DFT results

PBEsol predicts that Hg2TeS in Fmmm (at 4 GPa) has a density of states N(E) averaged over approximately E_F ± 0.2 eV of 0.462 states/eV per atom.

PBEsol predicts that CoPdOS in R3m, no. 160 (-2.4% strain applied along the [0001] axis) (remark: doubtful) has a density of states N(E) averaged over approximately E_F ± 0.2 eV of 0.330 states/eV per atom.

PBE gives ReTiS3Se in P3m1, no. 156 a density of states N(E) averaged over approximately E_F ± 0.2 eV of 0.641 states/eV per atom.

PBEsol predicts that Bi2Na3 in C2/c, no. 15 (+1.2% strain applied along the [100] axis) (remark: doubtful) has a density of states N(E) averaged over approximately E_F ± 0.2 eV of 0.297 states/eV per atom.

PBEsol gives InCaAs in P6_3/mmc, no. 194 (constrained to the CaAgAs lattice) (remark: doubtful) a density of states N(E) averaged over approximately E_F ± 0.2 eV of 0.489 states/eV per atom.

r2SCAN predicts that cupric oxide in F-43m, no. 216 has a density of states N(E) averaged over approximately E_F ± 0.2 eV of 1.129 states/eV per atom, a mean Fermi speed of 2.874 10⁵ m/s, a G_Hill of 18.43 GPa, a polycrystalline Young's modulus (Hill) of 53.24 GPa, an elastic tensor component C11 of 167.8 GPa and an elastic tensor component C12 of 154.8 GPa. When CuO (C2/c) is measured, the shear modulus is 47 GPa (polycrystal, measured elastic data extrapolated to full density) and the Young's modulus is 125 GPa (polycrystal, measured elastic data extrapolated to full density).

LDA gives AgBiPBr in Pm (at 1.5 GPa) a density of states N(E) averaged over approximately E_F ± 0.2 eV of 0.240 states/eV per atom.

rVV10 predicts that HfWS2Te2 in P3m1, no. 156 has a density of states N(E) averaged over approximately E_F ± 0.2 eV of 0.439 states/eV per atom.

PBE predicts that TiCuBaO4 in I4mm, no. 107 (8 GPa) (remark: doubtful) has a density of states N(E) averaged over approximately E_F ± 0.2 eV of 0.093 states/eV per atom.

rev-vdW-DF2 gives PtCu3 in Pm-3m, no. 221 a density of states N(E) averaged over approximately E_F ± 0.2 eV of 0.421 states/eV per atom, a G_Hill of 57.29 GPa, a polycrystalline Young's modulus (Hill) of 155.2 GPa, an elastic tensor component C11 of 219.3 GPa, an elastic tensor component C12 of 157.1 GPa and an elastic tensor component C44 of 86.15 GPa.

LDA gives LaB6 in Pm-3m (at 8 GPa) a density of states N(E) averaged over approximately E_F ± 0.2 eV of 0.127 states/eV per atom.

PBE+D3(BJ) gives VBiTe4 in P-6m2, no. 187 a density of states N(E) averaged over approximately E_F ± 0.2 eV of 0.578 states/eV per atom, a degree of spin polarisation around E_F of -25.35 % and a maximum spin magnetic moment on a single atom of 0.840 μ_B.

PBE gives ordered Cu3Sn0.5Ge0.5 in Pmm2, no. 25 (+0.8% strain applied along the [010] axis) a density of states N(E) averaged over approximately E_F ± 0.2 eV of 0.266 states/eV per atom, a strain energy of 0.182 meV per atom and an applied uniaxial stress (σ > 0 for tension) of 0.535 GPa.

r²SCAN+D3(BJ) gives rock-salt bismuth monoselenide a density of states N(E) averaged over approximately E_F ± 0.2 eV of 0.734 states/eV per atom and a mean Fermi speed of 10.23 10⁵ m/s.

PBEsol predicts that Hf2N in P42/mnm (+1.2% biaxial strain in the (001) plane) has a density of states N(E) averaged over approximately E_F ± 0.2 eV of 0.424 states/eV per atom, a strain energy of 5.781 meV per atom and a mean in-plane stress (negative in compression) of 5.101 GPa.

PBE predicts that PdPtCo2 in Cmmm, no. 65 (uniaxial ε_[001] = +2%, ε_⊥ = 0) has a density of states N(E) averaged over approximately E_F ± 0.2 eV of 1.261 states/eV per atom, a mean Fermi speed of 2.959 10⁵ m/s, a degree of spin polarisation around E_F of -71.26 %, a maximum spin magnetic moment on a single atom of 1.932 μ_B and an applied uniaxial stress (σ > 0 for tension) of 6.751 GPa.

r2SCAN predicts that thallium monoselenide in P6_3/mmc, no. 194 (initially NiAs-type) has a density of states N(E) averaged over approximately E_F ± 0.2 eV of 0.332 states/eV per atom and an E − E(I4/mcm) of 63.30 meV per atom.

r²SCAN+rVV10 predicts that technetium mononitride in P6_3/mmc, no. 194 has a density of states N(E) averaged over approximately E_F ± 0.2 eV of 0.592 states/eV per atom and a mean Fermi speed of 5.768 10⁵ m/s.

PBE gives W6PdZn in P4/mmm (-2.4% uniaxial strain along [110]) a density of states N(E) averaged over approximately E_F ± 0.2 eV of 0.632 states/eV per atom, a strain energy of 5.330 meV per atom and an applied uniaxial stress (σ > 0 for tension) of -4.162 GPa.

PBEsol gives FeMnY2O6 in P-6m2, no. 187 (remark: not the ground state) a density of states N(E) averaged over approximately E_F ± 0.2 eV of 0.294 states/eV per atom, a degree of spin polarisation around E_F of 34.93 % and a maximum spin magnetic moment on a single atom of 3.171 μ_B.

r2SCAN gives a sheet of TiSnTaSe6 a density of states N(E) averaged over approximately E_F ± 0.2 eV of 0.203 states/eV per atom.

PBE+rVV10L predicts that Sn2Zr3Sr3C2 in P-4m2, no. 115 has a density of states N(E) averaged over approximately E_F ± 0.2 eV of 0.564 states/eV per atom.

PBE+D3(BJ) gives hcp Cd in P63/mmc a density of states N(E) averaged over approximately E_F ± 0.2 eV of 0.226 states/eV per atom and a mean Fermi speed of 14.01 10⁵ m/s.

revPBE gives ordered W0.25Mo0.75N in P-6m2, no. 187 a density of states N(E) averaged over approximately E_F ± 0.2 eV of 0.361 states/eV per atom.

PBEsol predicts that a sheet of RuFeCS has a density of states N(E) averaged over approximately E_F ± 0.2 eV of 0.910 states/eV per atom, a degree of spin polarisation around E_F of -14.66 % and a maximum spin magnetic moment on a single atom of 0.612 μ_B.

LDA predicts that Ni6BSn2 in P-62m has a density of states N(E) averaged over approximately E_F ± 0.2 eV of 0.462 states/eV per atom.

PBE predicts that Ta2HfC2Si in P3m1, no. 156 ([0001], [1-100] shear strain component = +1.5%) has a density of states N(E) averaged over approximately E_F ± 0.2 eV of 0.413 states/eV per atom, a strain energy of 0.427 meV per atom and a shear stress σ_s of 0.926 GPa.

PBEsol gives AgCo in P-6m2, no. 187 a density of states N(E) averaged over approximately E_F ± 0.2 eV of 1.141 states/eV per atom, a mean Fermi speed of 3.001 10⁵ m/s, a degree of spin polarisation around E_F of -73.34 % and a maximum spin magnetic moment on a single atom of 1.801 μ_B.

PBE predicts that ZnHgFeCr in P4mm, no. 99 (6 GPa) (remark: not the ground state) has a density of states N(E) averaged over approximately E_F ± 0.2 eV of 0.682 states/eV per atom, a mean Fermi speed of 2.511 10⁵ m/s, a degree of spin polarisation around E_F of -48.83 % and a maximum spin magnetic moment on a single atom of 3.535 μ_B.

PBE predicts that α-molybdenum disilicide in I4/mmm, no. 139 (uniaxial ε_[001] = +2.4%, ε_⊥ = 0) has a density of states N(E) averaged over approximately E_F ± 0.2 eV of 0.106 states/eV per atom, a strain energy of 10.88 meV per atom and an applied uniaxial stress (σ > 0 for tension) of 10.54 GPa.

PBE gives Ni3Pd2PtSi3 in Pm, no. 6 (+2% (001) biaxial strain, out-of-plane dimension fixed) a density of states N(E) averaged over approximately E_F ± 0.2 eV of 0.259 states/eV per atom, a strain energy of 10.99 meV per atom and a mean in-plane stress (negative in compression) of 6.812 GPa.

PBE gives Sn2AuSb2 in P-3m1, no. 164 (2 GPa) a density of states N(E) averaged over approximately E_F ± 0.2 eV of 0.516 states/eV per atom.